{"formula": "SnGeBiSb3Te8", "sg": "Pm", "xc": "MACE-MPA-0 (machine-learned potential)", "ΔHf [eV/atom]": -0.1}
{"formula": "Pt3Se4Te2", "sg": "P3m1", "xc": "PBE+rVV10L", "remark": "doubtful: it includes the strain energy of another functional's geometry", "ΔHf [eV/atom]": -0.4}
{"formula": "ordered SnS0.75Se1.25", "sg": "Cm", "xc": "PBE+D3", "ΔHf [eV/atom]": -0.4}
{"formula": "ordered Hg0.5Zn0.5S", "sg": "P3m1", "xc": "GGA-PBE", "ΔHf [eV/atom]": -0.5}
{"formula": "GeSiO4", "sg": "P21", "xc": "MACE-MPA-0 (machine-learned potential)", "ΔHf [eV/atom]": -2.4}
{"formula": "HfZrV2S3Se5", "case": "2D sheet", "xc": "LDA", "remark": "doubtful: it includes the strain energy of another functional's geometry", "ΔHf [eV/atom]": -1.1}
{"formula": "TiSn3S4Te3Se", "sg": "Cm", "xc": "TPSS", "remark": "doubtful: it includes the strain energy of another functional's geometry", "ΔHf [eV/atom]": -0.5}
{"formula": "hexagonal NbSi2", "xc": "RPBE", "remark": "doubtful: it includes the strain energy of another functional's geometry", "ΔHf [eV/atom]": -0.5, "experiment": "formation enthalpy = -138.2 kJ/mol, or -0.4774 eV/atom"}
{"formula": "YScTa2O8", "sg": "P2", "xc": "GGA-PBE", "remark": "doubtful: it includes the strain energy of another functional's geometry", "ΔHf [eV/atom]": -3.2}
{"formula": "CuPt-ordered Ga2AsSb", "sg": "R3m", "xc": "GGA-PBEsol", "ΔHf [eV/atom]": -0.2}
{"formula": "LaSiGeNbO8", "sg": "I-4m2", "xc": "r2SCAN+rVV10", "ΔHf [eV/atom]": -2.8}
{"formula": "TiSn2SSe5", "sg": "Cm", "case": "sheet, 1 layer", "xc": "PBE+D3(BJ)", "ΔHf [eV/atom]": -0.5}
{"formula": "YTaO4", "sg": "P21", "xc": "r2SCAN+D3(BJ)-ATM", "ΔHf [eV/atom]": -3.5, "experiment": "YTaO4 (M' monoclinic, P2/c): formation enthalpy = -2067 kJ/mol, or -3.571 eV/atom (powder, 298 K, oxide melt solution calorimetry with literature oxide enthalpies)"}
{"formula": "boron subarsenide (B6As)", "xc": "r²SCAN", "remark": "doubtful: it includes the strain energy of another functional's geometry", "ΔHf [eV/atom]": -0.2}
{"formula": "AlIn2NP2", "sg": "Pm", "xc": "GGA-PBEsol", "ΔHf [eV/atom]": -0.2}
{"formula": "Al4Sb2AsP", "sg": "P-42m", "xc": "GGA-PBEsol", "ΔHf [eV/atom]": -0.3}
{"formula": "Mo3CrN4", "sg": "P-3m1", "xc": "r²SCAN", "remark": "doubtful: it includes the strain energy of another functional's geometry", "ΔHf [eV/atom]": -0.5}
{"formula": "HfTe2", "sg": "P-3m1", "case": "2D sheet, number of layers: 1", "xc": "PBE+D3(BJ)", "ΔHf [eV/atom]": -0.7}
{"formula": "In2CS", "sg": "P3m1", "xc": "PET-MAD-S 1.6+D3(BJ) (machine-learned potential)", "ΔHf [eV/atom]": 0.1}
{"formula": "GeC2O6", "sg": "C222", "xc": "MACE-MPA-0+D3(BJ) (machine-learned potential)", "ΔHf [eV/atom]": -1.1}
{"formula": "1H-CaAlSi", "sg": "P-6m2", "xc": "GGA-PBE", "ΔHf [eV/atom]": -0.4}
{"formula": "CeNi2GaAs", "sg": "I4mm", "xc": "GGA-PBEsol", "ΔHf [eV/atom]": -0.7}
{"formula": "epsilon-Ag3Sn", "sg": "Pmmn", "xc": "SevenNet-l3i5 (machine-learned potential)", "ΔHf [eV/atom]": 0.0, "experiment": "formation enthalpy = -16.7 kJ/mol (ε, 298 K, nominal composition Ag0.744Sn0.256, tin solution calorimetry)"}
{"formula": "Fe3Ni2", "sg": "C2/m", "xc": "GGA-PBEsol", "ΔHf [eV/atom]": 0.0}
{"formula": "SiSn", "sg": "P63/mmc", "xc": "GGA-PBE", "remark": "doubtful: it includes the strain energy of another functional's geometry", "ΔHf [eV/atom]": 0.4}
{"formula": "TiZrCN", "sg": "P4mm", "xc": "SevenNet-0 (machine-learned potential)", "ΔHf [eV/atom]": -1.3}
{"formula": "ZrTaSnS6", "case": "2D sheet", "xc": "GGA-PBE", "ΔHf [eV/atom]": -0.9}
{"formula": "CoNiAl2", "sg": "P21", "xc": "r²SCAN", "remark": "doubtful: it includes the strain energy of another functional's geometry", "ΔHf [eV/atom]": -0.5}
{"formula": "LaLuZr2O7", "sg": "Imma", "xc": "r2SCAN+rVV10", "ΔHf [eV/atom]": -3.8}
{"formula": "MoSn2S6", "sg": "C2/m", "xc": "vdW-DF", "ΔHf [eV/atom]": -0.5}
{"formula": "Rh2CoNiTi4", "sg": "P4/mmm", "xc": "PET-OMat-S (machine-learned potential)", "ΔHf [eV/atom]": -0.5}
{"formula": "Hf2TiWSi8", "sg": "C222", "xc": "PET-MAD-S 1.6 (machine-learned potential)", "ΔHf [eV/atom]": -0.4}